* (010)-oriented Mg2Cd3SeTe4 surface in Cm, film 4.6 angstroms in thickness: DFT-PBE γ_surf 0.22 J m⁻²
* InAl2Sb3 in Cm, neutral Al-on-In antisite (AlIn), pure-element reservoirs, 30-atom supercell: DFT-r2SCAN formation energy E_f 0.00 eV
* (100)-oriented TaSiAs surface in P4/nmm, film 7.0 angstroms in thickness: DFT (LDA) work function 4.75 eV
* RbZn4As3 in P4/mmm, Rb-site Cs (CsRb), substitution level 1/4: HSEsol calculated widest band gap in the vicinity of the Fermi level 0.607 eV, calculated energy gap between occupied and unoccupied states 0.607 eV; vs observed: undoped RbZn4As3 (P4/mmm): band gap = 0.58 eV (polycrystal, Arrhenius fit of intrinsic resistivity above 595 K)
* InGaSe2 in P4/nbm: PET-OMat-S (machine-learned potential) atomic volume 26.8 Å³/atom
* WFe2B3 in Amm2: DFT-r2SCAN DOS within ~0.4 eV of E_F 0.449 states/eV per atom, degree of spin polarisation around E_F -20.30 %, largest local spin magnetic moment μ_spin 2.139 Bohr magnetons
* Ta3TiC4 in Pmmm: DFT-PBE (remark: doubtful) DOS within ~0.4 eV of E_F 0.330 states/eV per atom
* SrLiSn in P6_3/mmc: DFT-PBEsol DOS within ~0.4 eV of E_F 0.228 states/eV per atom
* GaSe in P-6m2, sheet, 1 ML: DFT (LDA) ionization energy 6.07 eV; vs observed: GaSe (P-6m2): ionisation energy = 5.4 eV (ultraviolet photoemission in ultrahigh vacuum)
* AuZn in R-3m: DFT-PBEsol bulk resistivity × MFP, c direction 8.160 10⁻¹⁶ Ω m²
* HfTiN2Cl2 in P2_1/m, sheet, N = 2 layers: PBE+D3(BJ) ionization energy 6.33 eV
* (100)-oriented TaNi3 surface in Pmmn, film 6.4 angstroms in thickness: DFT-r2SCAN DOS within ~0.2 eV of E_F 0.440 states/eV per atom
* 1T-HfS2, biaxially strained by -3% in the (0001) plane: PBE+D3(BJ) length of lattice vector a 3.497 angstrom, unit-cell edge length c 5.821 angstrom; vs observed: unstrained HfS2 (P-3m1): a = 3.635, c = 5.856 Å
* (001)-oriented alpha-cristobalite SiO2 surface in P4_12_12, film 8.8 angstroms in thickness: rev-vdW-DF2 ionization energy 8.26 eV; vs observed: SiO2 (amorphous): ionisation energy = 9.4 eV
* PtNiAl3, (11-20) film, thickness ≈ 8 Å, Co substituted for the outermost Al: DFT-PBE degree of spin polarisation around E_F -49.96 %, largest local spin magnetic moment μ_spin 1.877 Bohr magnetons
* PtHgPb4 in I422: DFT-PBE atomic volume 27.2 Å³/atom